Computed values

Cs2Tl2PdSn2Te9 (P42/mcm) by r²SCAN+rVV10 => net magnetic moment 0.00 μB per atom
NaMn2Te3 (C2/m) by r²SCAN+DMFT at 600 K with no U on the anions and a fixed double counting, paramagnetic, at long wavelengths => long-wave refractive index by DMFT 3.10
orthorhombic Cu3SiAsSe3 (No. 31) by r2SCAN meta-GGA => net magnetic moment 0.00 μB per atom
orthorhombic hafnium titanium tantalum nitride HfTi3TaN5 (No. 44) by r2SCAN meta-GGA => volume 10.2 Å³ per atom
trigonal platinum titanium oxide Pt2TiO6 (No. 162) by HSE06 hybrid DFT => calculated band gap 3.31 eV
coesite (SiO2) (C2/c), temperature: 600 by Boltzmann equation in r²SCAN => mean lattice thermal conductivity in r2SCAN at 600 K 4.2 W/(m K), lattice thermal conductivity in its worst direction at 600 K by the Boltzmann equation in r2SCAN 3.42 W/(m K), ratio of the best direction's lattice thermal conductivity to the worst's at 600 K by the Boltzmann equation in r2SCAN 1.46, mean width of the phonons, as a share of their frequency, at 600 K by the Boltzmann equation in r2SCAN 2.80 %, share of the lattice thermal conductivity that is tunnelling between modes at 600 K by the Boltzmann equation in r2SCAN 23.00 %
rhombohedral rhenium boride ReB2 (No. 166), spin-orbit: if heavy by Ziman's formula (on r²SCAN's electron-phonon coupling, with PBEsol's spin-orbit correction) => rise of the phonon-limited resistivity with temperature at 300 K in r2SCAN, with any correction for spin-orbit coupling 0.393 % per K
rhombohedral copper titanium oxide Cu4Ti3O8 (No. 166) by r²SCAN+U => bulk modulus 141 GPa
monoclinic chromium tungsten oxide CrWO4 (No. 12), temperature: 300 by Boltzmann equation in r²SCAN => mean width of the phonons, as a share of their frequency, in r2SCAN at 300 K 0.8 %, share of the lattice thermal conductivity that is tunnelling between modes at 300 K by the Boltzmann equation in r2SCAN 1.09 %
monoclinic ordered CdSbAs0.25P0.75 (No. 5) by r2SCAN meta-GGA => formation energy -0.07 eV per atom
monoclinic strontium copper oxide Sr2Cu2O5 (No. 13) by r²SCANh => calculated band gap 1.65 eV
orthorhombic TiCdO3 (No. 62) by r²SCANh => calculated band gap 3.55 eV [experiment: band gap = 2.8 eV (powder, diffuse reflectance)]
orthorhombic ordered Ge0.75Si0.25O2 (No. 71), carriers: electrons by a model fitted to full electron-phonon transport (PBEsol, on bands fitted to HSE06's) => best power factor with electrons, as a mean over directions, by a model fitted to full matrix elements 6.6 μW/(cm K²)
rhombohedral niobium sulfide NbS2 (No. 166), wavelength: 633, thickness: 10 by r²SCAN, for the best-conducting or the mean polarisation => photon energy at which transitions between bands give an ε2 of 1 for the best-conducting or the mean polarisation 0.42 eV
Ti4Nb3Al (Im-3m), (310) surface by r2SCAN meta-GGA => surface energy 2.13 J/m²
rhombohedral Zr-Nb compound Zr3Nb2 (No. 166) by r2SCAN meta-GGA => net magnetic moment 0.00 μB per atom
V2O5 (Pmmn) by GW (G0W0 from r²SCAN) => calculated band gap 3.95 eV [experiment: optical gap = 2.38 eV (orthorhombic layered (Pmmn), optical reflectance)]
orthorhombic scandium indium selenide Sc2InSe4 (No. 63) by isotropic Eliashberg theory in r²SCAN => superconducting temperature by isotropic Eliashberg theory in r2SCAN, with any correction for spin-orbit coupling 0.0 K
cubic lanthanum indium gallium oxide La3In2Ga3O12 (No. 230) by HSE06 hybrid DFT => volume 13.6 Å³ per atom
BO (Immm) by r2SCAN meta-GGA => net magnetic moment 0.00 μB per atom
hexagonal ScY2CS2 (No. 194) by r2SCAN meta-GGA => formation energy -1.70 eV per atom
Ba4ZnMo3O12 (Im-3m) by r2SCAN meta-GGA => density 6.81 g/cm³, energy above competing phases 12 meV/atom, cohesive energy 5.62 eV/atom, states at Fermi level 0.21 per eV per atom
orthorhombic Pd-Ag-Au compound Pd5Ag3Au4 (No. 25) by r2SCAN meta-GGA => density 13.94 g/cm³, energy above competing phases -4 meV/atom, states at Fermi level 0.19 per eV per atom
Tl2Ni2O7 (C2) by r²SCAN+U => net magnetic moment 0.00 μB per atom